Hf$_3$SnO$_8$ (Amm2) by PET-OMat-S (machine-learned potential) -> volume per atom 11.5 Å³/atom
scandium oxysulfide (P6$_3$/mmc) by PET-OMAD-S (machine-learned potential) -> volume per atom 13.2 Å³/atom [measured: volume = 13.43 Å³/atom (diffraction)]
Sr$_2$FeGe$_2$O$_7$ (P-42$_1$m) by PBE+U -> volume per atom 15.7 Å³/atom
Sn$_4$S$_2$SeTe (Pmmm) by PBE -> volume per atom 27.8 Å³/atom
AuScTe$_2$ (P4/mmm) by PET-MAD-S 1.6 (machine-learned potential) -> volume per atom 23.1 Å³/atom
silica (P1), (001) in-plane biaxial strain of +0.5% by Vashishta (force field) -> volume per atom 17.0 Å³/atom [measured: unstrained SiO2 (P1): volume = 14.74 Å³/atom (diffraction)]
InGaSeTe (Fmmm) by PBE -> volume per atom 29.2 Å³/atom
Al$_2$PSb (P-4m2) by MACE-MPA-0 (machine-learned potential) -> volume per atom 24.7 Å³/atom
In$_8$Te$_3$Se$_3$S$_2$ (P3m1) by PBE+D3(BJ) -> volume per atom 30.8 Å³/atom
ScRh6C2Se2 (Pm), +2% biaxial strain in the (010) plane by PET-MAD-S 1.6 (machine-learned potential) -> volume per atom 14.7 Å³/atom
zinc blende SiGe, (001) in-plane biaxial strain of +0.8% by optB88-vdW -> volume per atom 22.4 Å³/atom
Sn$_3$SeTe$_2$ (C2/m), -0.8% strain applied along the [010] axis by PET-MAD-S 1.6 (machine-learned potential) -> volume per atom 30.7 Å³/atom
Ba$_2$CoP$_2$O$_8$ (C2/m) by PBE+U -> volume per atom 16.6 Å³/atom [measured: Ba2CoP2O8 (P21/c): volume = 14.55 Å³/atom (diffraction)]
MgZn$_3$Se$_4$ (Pm-3m) by PBE -> volume per atom 20.1 Å³/atom
cadmium chloride (R-3m), (0001) in-plane biaxial strain of -0.75% by PET-OMat-S+D3(BJ) (machine-learned potential) -> volume per atom 25.0 Å³/atom [measured: unstrained CdCl2 (R-3m): volume = 24.94 Å³/atom (diffraction)]
copper antimony diselenide (R3m) by LDA -> volume per atom 24.6 Å³/atom